{"formula": "Sn2HfSe5S", "sg": "Cm", "xc": "HSE06+D3(BJ)", "theoretical min. direct gap [eV]": 1.372}
{"formula": "RbErS2", "sg": "P63/mmc, #194", "xc": "HSE06", "net magnetic moment μ [μB per atom]": 0.75}
{"formula": "Ni2Cu2In5Bi", "sg": "P3m1, #156", "xc": "r2SCAN", "mass per unit volume [g/cm^3]": 8.873, "⟨dNN⟩ [Å]": 2.687, "cell parameter a [Å]": 4.462, "lattice parameter c [Å]": 11.15, "Cu-site bond length averaged over the 11 nearest neighbours [Å]": 2.837}
{"formula": "MgHg5Te6", "sg": "P3m1, #156", "xc": "PBEsol+D3(BJ)", "remark": "doubtful: it includes the strain energy of another functional's geometry", "formation energy per atom [eV/atom]": -0.16}
{"formula": "Hg3ZnSe2Te2", "sg": "Pmm2", "xc": "r2SCAN", "theoretical energy band gap [eV]": 0.00}
{"formula": "monoclinic Cu2SiS3", "case": "under biaxial strain of -1.5% in the (001) plane", "xc": "PBEsol", "electron band mass [m0]": 0.23}
{"formula": "Sn2V2SSe7", "sg": "P3m1, #156", "xc": "r2SCAN+D3(BJ)", "formation energy per atom [eV/atom]": -0.43}
{"formula": "Na3PuO4", "sg": "Fmmm", "case": "+3.6% biaxial strain in the (001) plane, other dimensions held", "xc": "PBEsol", "net magnetic moment μ [μB per atom]": 0.38}
{"formula": "Nb3Te2", "sg": "I4/mmm, #139", "xc": "vdW-DF2", "D(E) averaged from about 0.2 eV below to about 0.2 eV above EF [states/eV per atom]": 0.491}
{"formula": "PdCu2Al3", "sg": "P4/mmm, #123", "xc": "MACE-MPA-0 (machine-learned potential)", "formation energy per atom [eV/atom]": -0.42}
{"formula": "Ag3AuIn8", "sg": "I4/m", "xc": "r2SCAN", "formation energy per atom [eV/atom]": -0.08}
{"formula": "CrPt6Sn", "sg": "P4/mmm, #123", "xc": "PBEsol", "net magnetic moment μ [μB per atom]": 0.36}
{"formula": "Hf2PtSi2", "sg": "C2/m, #12", "xc": "PET-OMat-S (machine-learned potential)", "average volume per atom [Å3/atom]": 16.8}
{"formula": "Zr2Hf2S7Se", "sg": "Cm, #8", "case": "at a pressure of 4 GPa", "xc": "CAM-B3LYP", "theoretical energy band gap [eV]": 3.46}
{"formula": "HgWO4", "sg": "I41/a, #88", "xc": "TASK", "theoretical min. direct gap [eV]": 2.925}
{"formula": "HfGeO4", "sg": "I41/amd, #141", "xc": "HSE06", "average volume per atom [Å3/atom]": 11.6, "lab value": "HfGeO4 (I41/a): volume = 10.34 Å³/atom (diffraction)"}
{"formula": "α-KrF2", "sg": "I4/mmm", "case": "at 1 GPa", "xc": "r2SCAN+D3(BJ)", "electron band mass [m0]": 1.04}
{"formula": "LaZrN2", "sg": "P4/mmm, #123", "xc": "PET-OMat-S (machine-learned potential)", "GH [GPa]": 98.39, "E_VRH [GPa]": 246.8, "C11 [GPa]": 277.3, "C12 [GPa]": 125.0, "C13 [GPa]": 90.05, "C33 [GPa]": 343.4}
{"formula": "FeIr4Cd3", "sg": "P4/mmm, #123", "xc": "PBEsol", "average volume per atom [Å3/atom]": 15.4}
{"formula": "cubic NiP2", "sg": "Pa-3", "xc": "PBEsol", "average volume per atom [Å3/atom]": 13.1, "lab value": "NiP2 (C2/c): volume = 14.50 Å³/atom (diffraction)"}
{"formula": "InAlPAs", "sg": "Pmm2, #25", "case": "at a pressure of 6 GPa", "xc": "PBEsol", "low-frequency dielectric constant": 12.2}
{"formula": "Fr2ZrH6", "sg": "P-3m1, #164", "xc": "PBEsol", "remark": "without LO-TO splitting", "maximum zone-center phonon frequency (no LO-TO splitting) [cm⁻¹]": 1503}
{"formula": "HfPd5Al4", "sg": "P4/mmm", "xc": "PBEsol", "D(E) averaged from about 0.2 eV below to about 0.2 eV above EF [states/eV per atom]": 0.491}
{"formula": "LiCu3", "sg": "Pm-3m, #221", "xc": "r2SCAN", "D(E) averaged from about 0.2 eV below to about 0.2 eV above EF [states/eV per atom]": 0.309, "average Fermi velocity [10⁵ m/s]": 8.013, "GH [GPa]": 40.08, "E_VRH [GPa]": 107.0, "C11 [GPa]": 133.1, "C12 [GPa]": 95.50}
{"formula": "Al5N3PAs", "sg": "Imm2, #44", "xc": "AM05", "D(E) averaged from about 0.4 eV below to about 0.4 eV above EF [states/eV per atom]": 0.057}
{"formula": "MgYRh2Ge2", "sg": "P-3m1", "xc": "PBEsol", "lowest optical phonon frequency at Γ (imaginary shown as negative) [cm⁻¹]": 114.7}
{"formula": "HfTiV2Pd12", "sg": "I4/mmm, #139", "xc": "r2SCAN", "remark": "doubtful: it includes the strain energy of another functional's geometry", "formation energy per atom [eV/atom]": -0.52}
{"formula": "V7Co", "sg": "Im-3m", "xc": "optB86b-vdW", "D(E) averaged from about 0.2 eV below to about 0.2 eV above EF [states/eV per atom]": 1.307}
{"formula": "HgBH5", "sg": "C2/c, #15", "xc": "HSE06", "Hg-site bond length averaged over the 2 nearest neighbours [Å]": 1.799}
{"formula": "FeGaIn", "sg": "Pmmm, #47", "xc": "r2SCAN", "D(E) averaged from about 0.2 eV below to about 0.2 eV above EF [states/eV per atom]": 0.436, "average Fermi velocity [10⁵ m/s]": 5.030, "spin polarization around the Fermi energy [%]": 10.77, "largest atomic spin magnetic moment [μB]": 2.202}
{"formula": "Hf5RhCo4", "sg": "P4/mmm, #123", "xc": "MACE-MPA-0 (machine-learned potential)", "C44 [GPa]": 51.25, "polycrystalline Poisson's ratio ν (Hill average)": 0.357, "speed of sound (longitudinal, polycrystalline) [km s⁻¹]": 4.055, "transverse wave speed cT in a polycrystalline solid [km s⁻¹]": 1.911, "θD from elastic constants [K]": 254.2}
{"formula": "wolframite-type NiMoO4", "sg": "P2/c", "xc": "r2SCAN", "cell parameter a [Å]": 4.572, "b-axis lattice constant [Å]": 5.668, "lattice parameter c [Å]": 4.865, "mass per unit volume [g/cm^3]": 5.760, "⟨dNN⟩ [Å]": 1.864, "∠(a, c) of the conventional cell [°]": 90.84}